{"compound": "WMo2", "space_group": "Fmmm", "system": "+3.6% shear strain between [100] and [001]", "method": "TPSS", "average DOS within approximately ±0.2 eV of the Fermi level [states/eV per atom]": 0.559, "mean Fermi speed [10⁵ m/s]": 7.333}
{"compound": "Ni4B3", "space_group": "C2/c", "system": "biaxial ε∥ = +2%, (001) plane", "method": "DFT-LDA", "lattice constant a [Å]": 6.386, "b-axis lattice constant [Å]": 4.884, "lattice constant c [Å]": 7.574, "calculated density [g cm⁻³]": 7.688, "mean nearest-neighbour (NN) spacing [Å]": 1.955, "shortest center-to-vertex distance in the Ni coordination polyhedron [Å]": 2.004, "measured": "Ni4B3 (C2/c): a = 6.428, b = 4.88, c = 7.819 Å (crystal structure refinement, on the paper's own axes); unstrained Ni4B3 (monoclinic, C2/c): density 7.43 g/cm³ (theoretical density from lattice)"}
{"compound": "BaCuO2", "space_group": "Cmcm", "method": "PW91", "average DOS within approximately ±0.2 eV of the Fermi level [states/eV per atom]": 0.172}
{"compound": "Sn2Zn3Pt3", "space_group": "Pmm2", "system": "uniaxial [100] strain of -1.6%", "method": "PET-OMat-S (machine-learned potential)", "cell volume per atom [Å3/atom]": 17.8}
{"compound": "AlGaInP3", "space_group": "P3m1", "method": "PET-MAD-S 1.6 (machine-learned potential)", "bulk modulus B0 [GPa]": 74}
{"compound": "NiCoHfY", "space_group": "Pmc21", "system": "uniaxial [100] strain of +1.6%", "method": "GGA-PBE", "average DOS within approximately ±0.2 eV of the Fermi level [states/eV per atom]": 0.755, "total energy per atom referenced to zero strain [meV/atom]": 0.557, "uniaxial stress (tension positive) [GPa]": 0.811}
{"compound": "VWHfC3", "space_group": "P3m1", "method": "r2SCAN+SOC", "average DOS within approximately ±0.4 eV of the Fermi level [states/eV per atom]": 0.428}
{"compound": "fcc Fe", "space_group": "Fm-3m", "method": "GGA-PBE", "remark": "not the ground state", "total magnetic moment per atom [Bohr magnetons per atom]": 1.06, "measured": "Fe (fcc, Fm-3m): saturation moment per atom 2.5 μB (film, metastable fcc, epitaxial, high-spin, lattice constant 3.65 A)"}
{"compound": "ordered Cd0.25Zn0.75S", "space_group": "Pm", "system": "biaxial ε∥ = -2.4%, (100) plane", "method": "PBE0", "calculated lowest direct bandgap [eV]": 3.420, "measured": "Cd0.25Zn0.75S (alloy, P63mc): band gap 3.2 eV (film, optical absorption)"}
{"compound": "CuAu-ordered Al0.5Ga0.5N", "space_group": "P-4m2", "system": "(001)-plane biaxial strain: +2%, cell clamped out of plane", "method": "r2SCAN+D3(BJ)", "remark": "without LO-TO splitting", "maximum zone-center phonon frequency (no LO-TO splitting) [cm-1]": 678}
{"compound": "TaYO4", "space_group": "C2/m", "method": "AM05", "formation enthalpy [eV atom⁻¹]": -3.27, "measured": "TaYO4 (M' monoclinic, P2/c): formation enthalpy -2067 kJ/mol (powder, 298 K, oxide melt solution calorimetry with literature oxide enthalpies)"}
{"compound": "InAg", "space_group": "P-6m2", "method": "GGA-PBE", "cell volume per atom [Å3/atom]": 21.3}
{"compound": "MoTi3Hf2N6", "space_group": "Cm", "method": "SevenNet-0 (machine-learned potential)", "remark": "without LO-TO splitting", "maximum zone-center phonon frequency (no LO-TO splitting) [cm-1]": 578}
{"compound": "ZrS2", "system": "sheet, uniaxial Δa/a0 = -1.5%, with a the shortest lattice vector", "method": "PBE0@PBE", "VBM depth below vacuum [eV]": 7.26}
{"compound": "Ga2InYO6", "space_group": "R3", "system": "biaxial ε∥ = +3%, (10-10) plane", "method": "SevenNet-0 (machine-learned potential)", "cell volume per atom [Å3/atom]": 12.4}
{"compound": "ordered AlSe0.75S0.25", "space_group": "P3m1", "method": "r2SCAN+D3(BJ)-ATM", "cell volume per atom [Å3/atom]": 24.3}
{"compound": "MoSn3Se4Te4", "space_group": "P3m1", "method": "revPBE", "average DOS within approximately ±0.4 eV of the Fermi level [states/eV per atom]": 0.485}
{"compound": "Ga2AlLi2As", "space_group": "P3m1", "method": "GGA-PBEsol", "cell volume per atom [Å3/atom]": 17.6}
{"compound": "CoGe2", "space_group": "Cmce", "system": "uniaxial [010] strain of -1%", "method": "GGA-PBEsol", "average DOS within approximately ±0.4 eV of the Fermi level [states/eV per atom]": 0.401, "total energy per atom referenced to zero strain [meV/atom]": 0.943, "uniaxial stress (tension positive) [GPa]": -2.105}
{"compound": "Al4CoIr", "space_group": "Cmmm", "system": "uniaxial [100] strain of -1.5%", "method": "GGA-PBEsol", "lattice constant a [Å]": 5.336, "b-axis lattice constant [Å]": 8.409, "lattice constant c [Å]": 4.185, "calculated density [g cm⁻³]": 6.351, "mean nearest-neighbour (NN) spacing [Å]": 2.472, "shortest center-to-vertex distance in the Ir coordination polyhedron [Å]": 2.490}
{"compound": "VTiO4", "space_group": "I-4m2", "system": "biaxial ε∥ = -2.4%, (110) plane", "method": "GGA-PBEsol", "average DOS within approximately ±0.2 eV of the Fermi level [states/eV per atom]": 0.492, "spin polarisation near the Fermi level [%]": 86.06, "maximum spin magnetic moment on a single atom [μ_B]": 0.674, "total energy per atom referenced to zero strain [meV/atom]": 8.305, "average in-plane stress (tensile positive) [GPa]": -5.183}
{"compound": "Al2InP2As", "space_group": "P3m1", "system": "strained +3.38% in shear between [1-100] and [11-20]", "method": "PBE+D3(BJ)", "calculated lowest direct bandgap [eV]": 0.794}
{"compound": "Ga3PO7", "space_group": "R3m", "system": "biaxial ε∥ = +2%, (0001) plane", "method": "PET-OMAD-S (machine-learned potential)", "cell volume per atom [Å3/atom]": 11.4, "measured": "unstrained Ga3PO7 (R3m): volume 10.98 Å³/atom (293 K, diffraction)"}
{"compound": "Pd3PtGe2Ga2", "space_group": "Pm", "method": "GGA-PBEsol", "cell volume per atom [Å3/atom]": 15.6}
{"compound": "L12 Au3Pd", "space_group": "Pm-3m", "system": "+3% uniaxial deformation along [001], cell otherwise fixed", "method": "GGA-PBEsol", "total energy per atom referenced to zero strain [meV/atom]": 8.954, "uniaxial stress (tension positive) [GPa]": 5.667}
{"compound": "ordered Ba0.5Sr0.5TiO3", "space_group": "P4mm", "method": "GGA-PBE", "remark": "doubtful", "directionally averaged hole effective mass (harmonic mean) [mₑ]": 1.276}
{"compound": "ScY3O6", "space_group": "R3", "system": "same cell size and shape as Y3AlO6", "method": "r2SCAN meta-GGA", "calculated VBM–CBM gap [eV]": 5.25}
{"compound": "TiMoS4", "space_group": "P2/m", "system": "on the lattice of WMoS4", "method": "GFN1-xTB (tight binding)", "average DOS within approximately ±0.2 eV of the Fermi level [states/eV per atom]": 0.952}
{"compound": "ordered Ga0.625Al0.375Se", "space_group": "P3m1", "system": "biaxial ε∥ = +3%, (0001) plane", "method": "PBE+D3(BJ)", "directionally averaged hole effective mass (harmonic mean) [mₑ]": 0.205, "total energy per atom referenced to zero strain [meV/atom]": 13.80, "average in-plane stress (tensile positive) [GPa]": 2.998}
{"compound": "InBiPBr", "system": "sheet", "method": "GGA-PBEsol", "electron work function [eV]": 4.81}
{"compound": "Cd3Ni4Ge3", "space_group": "P2/m", "system": "at 10 GPa", "method": "GGA-PBEsol", "cell volume per atom [Å3/atom]": 14.3}
{"compound": "SnSi5C6", "space_group": "Cm", "method": "MS2", "calculated VBM–CBM gap [eV]": 1.61}